Simulation summary

orthoenstatite-type MgGeO3, Cu substitutional on Mg (Cu_{Mg}) by r2SCAN, against HSE06's band edges -> defect donor level below the conduction band edge 3.70 eV, acceptor level position above Ev 4.18 eV, trap depth of the deepest defect level, relative to the nearest band edge 1.29 eV
Zn2TiON2 (Cmc21) by NEVPT2 -> Co²⁺ ⁴A_2 → ⁴T_1(F) transition energy 0.908 eV, ⁴T1(P) crystal-field transition energy of divalent cobalt 2.49 eV
Pt2NiSn (I4/mmm) by DFT (r2SCAN) -> shear modulus of elasticity 59 GPa, Young's modulus E 163 GPa
Au2TlBi2 (I4/mmm) by DFT (r2SCAN) -> formation enthalpy 0.1 eV atom⁻¹
La3Sn4 (Cmcm), (010)-oriented surface by the study of adsorption in HSE06 (starting from r2SCAN's structures) -> oxygen adsorption energy calculated with the HSE06 hybrid functional -1.396 eV
Co13Ga3 (Amm2), germanium dissolved at low concentration by DFT (r2SCAN) -> dilute heat of solution of Ge -0.04 eV, solution energy of Ge referenced to its chemical potential at saturation 0.17 eV, Ge impurity relaxation volume Ω_rel 0.2 Å³
AlSbO3 (R3m), (01-15) surface by DFT (r2SCAN) -> surface energy 0.9 J m-2
Pt5Zn2Si (Pbam) by DFT (r2SCAN) -> formation enthalpy -0.6 eV atom⁻¹
Ni2CrS4 (Imma) by DFT (r2SCAN) (remark: with most of the surface rearranged) -> elongation of the equilibrium morphology 1.022, equilibrium morphology flatness 1.1, fraction of the Wulff shape covered by the predominant {hkl} family 45 %, weighted surface energy γ̄ (Wulff shape) 0.75 J m-2, E_f of a 5 nm nanoparticle -0.573 eV atom⁻¹, Wulff shape sphericity Ψ 0.91
HfTi3N (C2/m) by DFT (r2SCAN) -> formation enthalpy -0.8 eV atom⁻¹
Cu2GeTe3 (Imm2) by DFT (r2SCAN) -> V/N 27 Å³/atom
TbMn6Ge6 (P6/mmm) by DFT (r2SCAN) (remark: 4f moments left out) -> maximum local magnetic moment 2.46 μB, volume magnetization μ0M 0.00 T, abs((N_↑ − N_↓)/(N_↑ + N_↓)) at EF 0.00 %, energy of the lowest non-ferromagnetic order relative to the ferromagnetic state -18 meV per magnetic atom; vs experiment: ordered moment 8.43 μB (for Tb, 2 K, neutron diffraction)